Calculated properties

DFT (PBE) run on CdZn2S2Se (#156), Al_Zn (next to 3 S and 1 Se), on 1 of 8 sublattice sites finished: calculated widest gap near the Fermi level = 1.339 eV, calculated gap between filled and empty levels = 0.000 eV
PET-MAD-S 1.6 (machine-learned potential) run on ZrSnSe2S2, two-dimensional crystal finished: formation energy = -1.01 eV/atom
r2SCAN meta-GGA run on Hf2ZrSnO8 (#42), Zr_Hf^{0}, supercell of 24 atoms finished: mean outward shift of the defect site's first shell of neighbours = 0.021 Å, largest shift of a host atom = 0.022 Å
DFT (PBE) run on Mg5Ge (R32) finished: formation energy = -0.02 eV/atom
vdW-DF-C09 run on SrZrTe6 (#38), two-dimensional crystal, number of layers: 2 (remark: doubtful) finished: cleavage energy = 0.55 J/m2
DFT (PBE) run on palmierite-type Ba3Nb2O8 finished: volume = 18.0 Å³/atom [lab value: volume = 17.29 Å³/atom (diffraction)]
DFT (PBE) run on ordered Hf0.5Ti0.5Si (#11), Al_Si (next to 4 Hf, 2 Si and 3 Ti), dopant: Al, 25% finished: density of states within about 0.4 eV of the Fermi level = 0.452 states/eV per atom
SevenNet-0 (machine-learned potential) run on Ni12AlGeSi2 (#139) finished: volume = 11.0 Å³/atom
r2SCAN meta-GGA run on rhombohedral iron trifluoride, Kr_i^{0}, 32-atom supercell, F-rich conditions (remark: not the ground state; doubtful) finished: formation energy = 4.12 eV
PET-MAD-S 1.6 (machine-learned potential) run on copper gallium selenide (#115) finished: shear modulus (Hill average) = 28.58 GPa, Young's modulus (Hill average) = 74.78 GPa, elastic constant C11 = 108.8 GPa, elastic constant C12 = 31.92 GPa, elastic constant C13 = 52.96 GPa, elastic constant C33 = 91.80 GPa
DFT (PBEsol) run on Ca3Ga8 (#71) finished: density of states within about 0.4 eV of the Fermi level = 0.351 states/eV per atom
PET-MAD-S 1.6 (machine-learned potential) run on NbWSi4 (#11) finished: volume = 13.9 Å³/atom
r2SCAN0 run on scandium orthoaluminate (#155) finished: calculated band gap = 7.56 eV
PET-OMat-S (machine-learned potential) run on gold (111) (#229), 13.1 Å thin film finished: surface energy = 0.91 J/m2 [lab value: Au (fcc, Fm-3m): mean surface energy = 1.4 J/m²]
MACE-MPA-0 (machine-learned potential) run on Ge2BiSbTe5 (Cm) finished: volume = 33.2 Å³/atom
RPBE run on HfRh3 (#221) finished: density of states within about 0.2 eV of the Fermi level = 0.898 states/eV per atom, mean Fermi velocity = 4.222 10⁵ m/s
RPBE run on α-CsHF2 (I4/mcm) finished: calculated band gap = 6.61 eV
DFT (PBEsol) run on Nb2W2CN3 (#6), V_N^{0} (site 3 of 3), 24-atom supercell, referenced to the pure elements finished: formation energy = 3.38 eV
PET-OMat-S (machine-learned potential) run on zinc-blende mercuric selenide (#216) finished: shear modulus (Hill average) = 14.75 GPa, Young's modulus (Hill average) = 39.34 GPa, elastic constant C11 = 50.12 GPa, elastic constant C12 = 34.05 GPa, elastic constant C44 = 22.14 GPa, Poisson's ratio (Hill average) = 0.334 [lab value: shear modulus = 14.8 GPa (isotropic average of measured elastic constants), C11 = 61 GPa (300 K), C12 = 44 GPa (cubic), C44 = 22.7 GPa (ultrasonic wave velocities), Poisson's ratio = 0.361 (isotropic average of measured elastic constants)]
r2SCAN meta-GGA run on Si8C7Ge (#6) finished: density of states within about 0.4 eV of the Fermi level = 0.072 states/eV per atom
r2SCAN meta-GGA run on ZnSiN2 (R3m), neutral O interstitial, 28-atom cell, from the pure elements (remark: doubtful: it includes the strain energy of another functional's geometry) finished: formation energy = 0.22 eV
r2SCAN meta-GGA run on molybdenum diphosphide (010) (#36), 11.1 Å thin film finished: surface energy = 1.38 J/m2
PET-OMAD-S (machine-learned potential) run on LuSc3Au4Sn4 (#215) finished: transverse speed of sound in a polycrystal = 2.075 km/s, elastic Debye temperature = 244.9 K
SevenNet-l3i5 (machine-learned potential) run on ordered Zn0.5Cd0.5In2O4 (#216) finished: transverse speed of sound in a polycrystal = 2.763 km/s, elastic Debye temperature = 383.9 K